Calculated properties

| formula | space group | system | theory | cell volume per atom [Å³ per atom] | observed |
|---|---|---|---|---|---|
| chalcopyrite copper gallium ditelluride | #122 | non-spin-polarized | HSE06+D3 | 26.2 | - |
| InSi3Bi | #11 | - | r2SCAN+rVV10 | 21.8 | - |
| cobalt(II) tellurite | #62 | - | r2SCAN+U+rVV10 | 12.0 | - |
| Cu2CdGeTe3S | #8 | - | r2SCAN+rVV10 | 25.8 | - |
| TiNb2C2 | #166 | - | r2SCAN | 12.5 | - |
| RbCO2N6 | #2 | - | r2SCAN | 14.2 | volume = 13.90 Å³/atom (173 K, diffraction) |
| Fe5Co6Ge | #71 | - | r2SCAN | 11.5 | - |
| FeW7(P2O7)8 | #2 | - | r2SCAN+U | 13.0 | - |
| Ba2CuZn | #194 | - | r2SCAN | 38.0 | - |
| HfNb4Sb4 | I4/m | - | r2SCAN | 21.9 | - |
| La4Bi2Te | #122 | - | r2SCAN+rVV10 | 33.1 | - |
| CrAl7 | #225 | - | revTPSS | 15.4 | - |
| Tm2AgIn | P4/mmm | - | r2SCAN | 23.9 | - |
| Ca2Pd3Al | #166 | - | PBEsol | 18.4 | - |
| RbNa2SbSe4 | #121 | - | HSEsol | 31.4 | - |
| clinopyroxene CaMgGe2O6 | - | - | r2SCAN | 11.9 | - |